Calculated properties

* Ni3TlPbS2 in R-3m: derived from a Pourbaix diagram (r²SCAN, with tabulated energies of ions and oxides) max. ΔG_pbx per Ni atom (pH 14, −0.2 to 0.2 V) 0.23 eV
* rutile-type calcium chloride, (100) slab: r2SCAN surface energy σ 0.31 J/m^2
* ZnReCl6 (zinc rhenium chloride) in P-31c: r²SCAN+rVV10 B_0 21 GPa
* AlHTe in P21: r²SCAN+rVV10 crystal density 4.09 g/cm3, energy above the lowest-energy combination of other phases 28 meV/atom, E_coh 3.16 eV per atom
* InTiN2 (indium titanium nitride) in P4/nmm: r2SCAN volume per atom 15.8 Å^3/atom
* C20H18O2N4 in P-1: G0W0@r²SCAN theoretical direct–fundamental quasiparticle gap difference (G₀W₀, electron–hole interaction neglected) 0.25 eV
* YCo3Ti2N4 (yttrium cobalt titanium nitride) in C2/m: r2SCAN E_f -1.09 eV per atom
* MgMnTa2Se6 in R3: r²SCAN+rVV10 theoretical bandgap 0.17 eV
* Fe2TaSi (iron tantalum silicide) in Fm-3m: r²SCAN+rVV10 crystal density 10.82 g/cm3, energy above the lowest-energy combination of other phases 99 meV/atom, E_coh 6.06 eV per atom, D(E_F) 0.26 per eV per atom
* Y-Fe-Co compound YFe3Co2 in P6/mmm, (11-21) slab: r2SCAN electron work function 3.88 eV
* NaSrP in P-62m: HSE06 theoretical E_g^dir 2.00 eV
* Ca-Pd-Ga compound CaPd4Ga3 in P63/mmc, (0001) slab: r2SCAN electron work function 2.25 eV